DFT results

When Mo4SSe5Te2 (space group P3m1, #156) (P3m1 order with 4% unlike pairs) is calculated with PBE0@PBE, the computed E_g^dir is 1.867 eV.

We ran DFT (PBEsol) on SnGeTe2 (space group R-3m) (-1% uniaxial strain along [11-20]) and found that its lattice constant c is 21.29 angstrom, its density ρ is 6.569 g/cm^3, its mean nearest-neighbour distance is 3.006 angstrom, its minimum first-shell distance around Sn is 3.123 angstrom, its maximum distance from Sn to its first-shell neighbors is 3.126 angstrom and its avg. transverse strain ε_T is 0.288 %.

When Ni (space group Fm-3m, #225) is calculated with DFT (PBE), the second-order elastic constant C12 is 159.6 GPa, the second-order elastic constant C44 is 132.4 GPa and the highest spin magnetic moment among all atomic sites is 0.688 Bohr magnetons. Experiment gives Ni (Fm-3m) a C12 of 150 GPa (fcc, single crystal), a C44 of 118.5 GPa (single crystal, magnetically saturated) and an ordered moment of 0.6 μB (for Ni, reduced to saturation at 0 K).

We ran PET-OMat-S (machine-learned potential) on a 2D sheet of CdCl4Zn (+0.5% biaxial strain in its plane) and found that its elastic strain energy is 0.285 meV atom⁻¹ and its avg. in-plane σ_2D (tension > 0) is 0.222 N/m.

We ran GFN1-xTB (tight binding) on Ga3AlP3As (space group Cm) (+1% biaxial strain in the (001) plane) and found that its average volume per atom is 22.7 A^3/atom.

We ran SevenNet-l3i5 (machine-learned potential) on Co3Fe4 (space group R3, #146) and found that its average volume per atom is 11.6 A^3/atom.

We ran LAK on MgCuPCl (space group Pmm2) (+1.5% uniaxial strain along [100], other dimensions held) and found that its electronic DOS in a window of about ±0.2 eV centered on the Fermi energy is 0.233 states/eV per atom and its avg. Fermi velocity v_F is 4.842 10⁵ m/s.

When 1T-Se2Ti (at 1.5 GPa) is calculated with r²SCAN+D3(BJ), the lowest optical-branch frequency at the BZ center (negative for an imaginary mode) is 148.7 1/cm.

We ran DFT (PBE) on rutile HfO2 (space group P42/mnm, #136) (-1% biaxial strain in the (001) plane) (remark: without LO-TO splitting) and found that its top zone-centre optical mode is 796 1/cm. In experiments on unstrained HfO2 (P21/c), the highest zone-centre phonon is 773 cm⁻¹ (Raman scattering).

When Ta3Zn (space group Pmm2, #25) is calculated with r2SCAN meta-GGA, the computed VBM–CBM gap is 0.00 eV.

We ran optB88-vdW on SSe4SnZn4 (space group C2/m, #12) and found that its average volume per atom is 21.2 A^3/atom.

We ran DFT (PBE) on Ge2O8SiSn (space group P2, #3) and found that its bulk modulus B_0 is 215 GPa.

We ran DFT (PBE) on wurtzite AsIn (space group P63mc, #186) (-3% biaxial strain in the (0001) plane) and found that its lowest optical-branch frequency at the BZ center (negative for an imaginary mode) is 37.93 1/cm.

We ran MACE-MPA-0 (machine-learned potential) on MoRuTi2 (space group P4/mmm, #123) and found that its bulk modulus B_0 is 170 GPa.

We ran DFT (PBEsol) on NbScSi (space group Fmmm, #69) (+2.25% shear strain between [001] and [010]) and found that its electronic DOS in a window of about ±0.2 eV centered on the Fermi energy is 0.600 states/eV per atom, its elastic strain energy is 1.950 meV atom⁻¹ and its shear stress τ is 1.609 GPa.

When O6SnSr2Zr (space group I4/m, #87) (-1% biaxial strain in the (110) plane) is calculated with PET-OMat-S (machine-learned potential), the average volume per atom is 13.8 A^3/atom.

We ran vdW-DF-C09 on WMoS4 (space group R3m) and found that its harmonic average of the effective mass of holes over crystal directions is 0.629 m₀.

We ran rigid-ion Morse (force field) on monoclinic O2Zr (+1.5% biaxial strain in the (001) plane) and found that its average volume per atom is 12.0 A^3/atom. In the lab, unstrained O2Zr (P21/c) shows a volume of 11.88 Å³/atom (diffraction).

We ran rev-vdW-DF2 on Ge2SbScSe5 (space group P3m1, #156) (+3% uniaxial strain along [1-100]) and found that its avg. transverse strain ε_T is -0.696 %.

We ran DFT (PBEsol) on C2SiTi (space group R3m, #160) and found that its a is 3.169 angstrom, its lattice constant c is 15.99 angstrom, its density ρ is 3.583 g/cm^3, its mean nearest-neighbour distance is 1.927 angstrom, its minimum first-shell distance around C is 1.900 angstrom and its maximum distance from C to its first-shell neighbors is 2.068 angstrom.

We ran r2SCAN meta-GGA on O8Si3Sn (space group Immm, #71) (remark: without LO-TO splitting) and found that its top zone-centre optical mode is 944 1/cm.

We ran DFT (PBEsol) on HfSe8VZr2 (space group Amm2, #38) and found that its density ρ is 5.770 g/cm^3, its mean nearest-neighbour distance is 2.533 angstrom, its a is 5.267 angstrom, its b is 7.295 angstrom, its lattice constant c is 15.63 angstrom and its average Se-site bond length (2 nearest neighbors) is 2.580 angstrom.

When Co2Ni5Pt (space group P4/mmm, #123) is calculated with EAM (force field), the VRH shear modulus G is 71.27 GPa, the VRH Young's modulus is 190.0 GPa, the second-order elastic constant C11 is 245.6 GPa, the second-order elastic constant C12 is 166.3 GPa, the second-order elastic constant C13 is 162.6 GPa and the second-order elastic constant C33 is 232.0 GPa.

We ran LAK on CdTi (space group P4/nmm, #129) and found that its electronic DOS in a window of about ±0.2 eV centered on the Fermi energy is 0.558 states/eV per atom and its avg. Fermi velocity v_F is 3.729 10⁵ m/s.

When Co6Fe7Ni (space group P2/m, #10) (-0.5% biaxial strain in the (001) plane) is calculated with DFT (PBE), the magnetization M is 2.20 μB per atom.

When AgLiZnS2 (space group I-4m2) (on the lattice of KLiZnS2) is calculated with DFT (PBEsol), the computed VBM–CBM gap is 0.24 eV.

We ran DFT (PBE) on Ta2W2NbC5 (space group C2) (at 8 GPa) and found that its electronic DOS in a window of about ±0.2 eV centered on the Fermi energy is 0.567 states/eV per atom.

We ran MACE-MPA-0 (machine-learned potential) on CaHf2O6Pb (space group Pmm2, #25) and found that its heat of formation is -3.09 eV per atom.

When In4SSe3 (space group P3m1, #156) is calculated with HSE06@PBE, the computed VBM–CBM gap is 1.11 eV.

When Lu2O6SnSr (space group R32, #155) is calculated with DFT (PBE), the average volume per atom is 14.6 A^3/atom.

We ran HSE06@PBE on AsCaCdI (space group Pmm2, #25) (on the lattice of CaMgAsI) and found that its computed E_g^dir is 1.957 eV.

We ran DFT (PBE) on MgSe8Y4Zn (space group F-43m, #216) (at 2 GPa) and found that its average volume per atom is 27.0 A^3/atom.